DFT results

[r²SCAN] intermetallic HfBi (Pnma): bulk modulus = 81 GPa
[r2SCAN+U] La2MnO4 (P42/ncm): bulk modulus = 126 GPa
[r2SCAN+U] Cu2PdO3 (P42/mmc): bulk modulus = 167 GPa
[r2SCAN+rVV10] α-Bi2O3 (P21/c): bulk modulus = 68 GPa; vs expt.: bulk modulus = 85.4 GPa (alpha, monoclinic, powder, 300 K, high-pressure synchrotron XRD)
[r²SCAN] pyrite-type MgTe2: bulk modulus = 41 GPa
[r²SCAN] LiSi2N3 (Cmc21): bulk modulus = 169 GPa
[PBEsol] Zr3Os2AuSb3 (Imm2): bulk modulus = 148 GPa
[r²SCAN] Th4N4S3 (Amm2): bulk modulus = 100 GPa
[r²SCAN] intermetallic Re2Al (I4/mmm): bulk modulus = 275 GPa
[r²SCAN] intermetallic Li2Pd3 (P6_3/mmc): bulk modulus = 102 GPa
[r²SCAN] FeNiSb6 (iron nickel antimonide) (C2/m): bulk modulus = 88 GPa
[r2SCAN+rVV10] BeAl2Se4 (Pnma): bulk modulus = 79 GPa
[r²SCAN] TaNb2VIr4Ge4 (Pmm2): bulk modulus = 207 GPa
[r2SCAN+rVV10] CuBe4N3 (copper beryllium nitride) (R-3m): bulk modulus = 204 GPa
[r²SCAN] Zr2Ta3C4O (R-3m): bulk modulus = 276 GPa
[r2SCAN+rVV10] NaGeVO5 (P2_1/c): bulk modulus = 81 GPa